| Crystal | Space group | System | Functional | Remark | Result | experiment |
|---|---|---|---|---|---|---|
| Ti5Pt | Cmmm | - | DFT-r2SCAN | - | largest atomic magnetic moment 1.03 μ_B; magnetisation μ0M 0.00 T; modulus of the electron spin polarization P(EF) 0.00 %; ferromagnetic stabilization energy relative to the lowest competing magnetic order -64 meV per magnetic atom | - |
| Cs2GeCl6 | Fm-3m | - | r2SCAN+rVV10 | - | total magnetic moment per atom 0.00 μB per atom | - |
| SrMg6Si2 | P4/mmm | (112) surface | DFT-r2SCAN | on (112), next to Mg and Sr | r²SCAN barrier height ΔE‡ for dissociating adsorbed H2 0.41 eV; ΔE‡_diss from H2(g) (r²SCAN) 0.311 eV; transition-state (TS) energy for H2 splitting at the r2SCAN level 0.31 eV | - |
| double perovskite Sr2YRuO6 | - | - | DFT-r2SCAN | - | largest atomic magnetic moment 1.60 μ_B; magnetisation μ0M 0.00 T; ferromagnetic stabilization energy relative to the lowest competing magnetic order -36 meV per magnetic atom | ordered moment = 1.85 μB (powder, for Ru, 4.2 K, neutron diffraction) |
| Ni15Cu4Ga | P4/mmm | - | DFT-r2SCAN | - | largest atomic magnetic moment 0.64 μ_B; magnetisation μ0M 0.43 T; modulus of the electron spin polarization P(EF) 59 %; ferromagnetic stabilization energy relative to the lowest competing magnetic order 15 meV per magnetic atom | - |
| HfPtSi(112) surface | Pnma | - | DFT-r2SCAN | - | E_surf 2.04 J m⁻² | - |
| tetradymite-type Sb2Te2Se | R-3m | - | derived from HSE06, and from the study of doping limits (r2SCAN+rVV10, against HSE06's band edges) | - | doping-limit window width 0.87 eV | - |
| RuSb | Pnma | - | r2SCAN+rVV10 | - | formation energy -0.16 eV per atom | - |
| MoSi | P4/nmm | dilute Ga dopant | DFT-r2SCAN | - | dilute heat of solution of Ga 0.18 eV; solution energy of Ga referenced to its chemical potential at saturation 0.32 eV; misfit volume of Ga 2.3 Å3 | - |
| GaGeSe | R-3m | - | HSEsol | - | computed VBM–CBM gap 1.05 eV | - |
| Ni2MnGa | I4/mmm | - | DFT-r2SCAN | - | total magnetic moment per atom 1.19 μB per atom | Ni2MnGa (Fm-3m): saturation moment per atom = 1.05 μB |
| Sr8Nb8O24N | Pmmm | no spin | DFT-r2SCAN | - | ρ_calc 5.82 g cm⁻³; energy of cohesion 6.42 eV per atom; total DOS at the Fermi energy 0.196 per eV per atom | - |
| Bi5S7 | C2/m | - | DFT-r2SCAN | - | ρ_calc 6.65 g cm⁻³; ΔE vs. competing phases 68 meV atom⁻¹; energy of cohesion 3.02 eV per atom; total DOS at the Fermi energy 0.35 per eV per atom | - |
| Mg4VO5 | I4/m | - | DFT-r2SCAN | - | ρ_calc 4.01 g cm⁻³; ΔE vs. competing phases 24 meV atom⁻¹; energy of cohesion 5.38 eV per atom | - |
| Na2MnSiO4 | Pc | - | r2SCAN+U | - | elastic shear modulus 30 GPa; Young's modulus (Y) 80 GPa | - |
| BaIn2P2 | P21/m | - | DFT-HSE06 | - | computed minimum direct band gap 0.91 eV; bandgap calculated with spin–orbit coupling (SOC) 0.91 eV | - |